Simulation summary

| formula | space group | case | measured | functional | remark | result |
|---|---|---|---|---|---|---|
| Mn₂Co₄TlGa | No. 166 | - | - | PET-OMat-S (machine-learned potential) | - | B0 138 GPa |
| Li6SiCrO8 | Pm | - | - | PBE | doubtful | calculated Eg 1.4 eV |
| Ti₄ZnSiC₂ | No. 187 | - | - | PET-OMat-S (machine-learned potential) | - | B0 136 GPa |
| Co₂NiIn₃ | No. 164 | - | - | TPSS | - | DOS within ~0.2 eV of EF 0.419 states/eV per atom; spin polarization near the Fermi level -0.19 %; largest local magnetic moment (spin contribution) 0.923 μB |
| WPt | No. 123 | -4.5% uniaxial deformation along [110] | - | r2SCAN | without LO-TO splitting | highest optical phonon frequency at Γ 169 cm^-1 |
| PtPdNi2Ge4 | Pm | - | - | PET-OMat-S (machine-learned potential) | - | volume 15 A^3/atom |
| AsAl₂BN₄ | No. 8 | under an applied pressure of 6 GPa | - | PBEsol | - | volume 9 A^3/atom |
| Al₂PAs | No. 115 | - | - | PBEsol | - | volume 22 A^3/atom |
| Li₃TaO₄ | No. 31 | - | Li3TaO4 (alloy, Fm-3m): band gap 4.65 eV | r2SCAN | - | calculated Eg 5.9 eV |
| rock-salt SrO | Fm-3m | - | bulk modulus 91 GPa (powder, high-pressure X-ray diffraction) | rigid-ion Morse (force field) | - | B0 76 GPa |
| BaSc₂Si₂ | No. 99 | - | - | PET-OMAD-S+D3(BJ) (machine-learned potential) | - | elastic constant C11 71.25 GPa; elastic constant C12 6.20 GPa; elastic constant C13 27.70 GPa; elastic constant C33 54.29 GPa; elastic constant C44 -3.98 GPa |
| Al₈Te₂Se₃S₃ | No. 156 | - | - | PBE0 | - | calculated Eg 1.7 eV |
| ZrSiC₂ | No. 186 | - | - | PBEsol | - | length of lattice vector a 3.286 Å; unit cell dimension c 11.24 Å; density 4.531 g cm⁻³; average nearest-neighbor distance 1.971 Å |
| Li₃MnFe₂O₆ | No. 12 | - | - | PBE+U | - | volume 9 A^3/atom |
| hexagonal GdH₃O₃ | - | biaxial ε∥ = +0.5%, (0001) plane | unstrained GdH3O3 (P63/m): volume 9.00 Å³/atom (diffraction) | PBE | - | volume 9 A^3/atom |
| PtNiGeSi | No. 26 | under +2.25% shear between [001] and [100] | - | PBEsol | - | DOS within ~0.2 eV of EF 0.256 states/eV per atom; elastic strain energy 2.063 meV/atom; shear stress σs 2.107 GPa |
| LiHF₂ | No. 166 | - | - | GW (G0W0 from PBE) | - | calculated Eg (direct) 12.72 eV |
| B₅P₄Sb | No. 44 | - | - | GFN1-xTB (tight binding) | - | volume 13 A^3/atom |
| WMo₃S₈ | - | two-dimensional crystal, uniaxial strain of +4.5% parallel to the shortest primitive vector, no Poisson relaxation | - | r2SCAN | - | direction-averaged hole mass mh (harmonic mean) 1.639 mₑ; elastic strain energy 23.43 meV/atom; in-plane uniaxial stress (+ tensile, − compressive) 5.523 N/m |
| SrBaHfSnO₆ | No. 123 | - | - | r2SCAN | doubtful | direction-averaged hole mass mh (harmonic mean) 1.615 mₑ |
| CsBr | Fm-3m | on the lattice of CsCl | unstrained CsBr (CsCl type, Pm-3m): electronic permittivity 2.8 (infrared reflectivity oscillator fit); unstrained CsBr (Pm-3m): refractive index 1.66 (typical value) | PBE+D3(BJ) | - | average high-frequency dielectric constant 2.778; polarization-averaged long-wavelength refractive index 1.667; birefringence Δn (ne − no) 0.000 |
| PbSiC2 | Pmm2 | - | - | r2SCAN | doubtful: it includes the strain energy of another functional's geometry | ΔEf 0.9 eV/atom |
| Ti₃SSe₅ | No. 156 | - | - | rev-vdW-DF2 | - | density 5.016 g cm⁻³; average nearest-neighbor distance 2.524 Å; length of lattice vector a 3.494 Å; unit cell dimension c 17.86 Å; mean distance between the titanium site and the 6 closest atoms 2.533 Å |
| PbSi₃ | No. 42 | - | - | optB88-vdW | - | volume 27 A^3/atom |